At the an optimally tuned hybrid level, B1 LiH (on the r2SCAN structure) shows a calculated E_gap of 5.12 eV.

At the evGW0 level, chalcopyrite ZnGeP2 (on the r2SCAN structure) shows a calculated E_gap of 2.08 eV. As measured, it has a band gap of 2.2 eV (chalcopyrite, 298 K).

At the optB86b-vdW level, InAgCs2Cl6 double perovskite shows a calculated E_gap of 0.89 eV.

At the B3LYP level, MoAg2O4 (space group Fd-3m, #227) (on the r2SCAN structure) shows a calculated E_gap of 3.95 eV. In the lab, it shows an optical gap of 3.38 eV (the highest of five samples, the lowest being 3.30 eV, at an unstated temperature, by diffuse reflectance, on a powder).

According to PBE0, Hg2SO4 (space group P2/c, #13) has a calculated E_gap of 4.08 eV.

According to PBE, Hg3Cs2I8 (space group Cm, #8) (remark: it relaxed far from the starting structure) has a calculated E_gap of 1.81 eV.

According to QSGW, In2BP3O12 (space group P63/m) (on the r2SCAN structure) has a calculated E_gap of 9.04 eV.

According to HSEsol, Ru2Ge3 (space group P-4c2, #116) has a calculated E_gap of 0.76 eV. Experiment gives Ru2Ge3 (P-4c2) a band gap of 0.34 eV (high-temperature, thermal gap).

According to G0W0 from HSE06, ZnSe (on the r2SCAN structure) has a calculated E_gap of 3.01 eV. As measured, it has a band gap of 2.71 eV (direct).

According to QSGW, monoclinic NaSbS2 (space group C2/c) (on the r2SCAN structure) has a calculated E_gap of 2.31 eV. Experimentally, it has a band gap of 1.73 eV (monoclinic, powder, 300 K, UV-Vis diffuse reflectance).

According to HSE06+D3, B1 AgCl has a calculated E_gap of 2.40 eV. Experimentally, AgCl (Fm-3m) has a band gap of 3.2 eV (rock-salt, 300 K, indirect).

According to HSE06, SbSeI (space group Pnma, #62) has a calculated E_gap of 2.08 eV. In the lab, it shows an optical gap of 1.66 eV (single crystal, 300 K, optical transmission).

According to r2SCAN+rVV10, corrected for spin-orbit coupling, HfPtSn (space group F-43m) has a calculated E_gap of 0.94 eV.

At the DD-r2SCANH with spin-orbit coupling level, SnP2S6 (space group R3) (on the r2SCAN+rVV10 structure) shows a calculated E_gap of 2.51 eV. Experimentally, SnP2S6 (R3) has a band gap of 2.3 eV (layered rhombohedral R3, single crystal, UV-Vis-NIR transmission).

At the PBE0 level, KB6 (space group Pm-3m, #221) shows a calculated E_gap of 0.00 eV.

At the r2SCAN0 level, Na2SiO3 (space group Cmc21, #36) shows a calculated E_gap of 6.91 eV.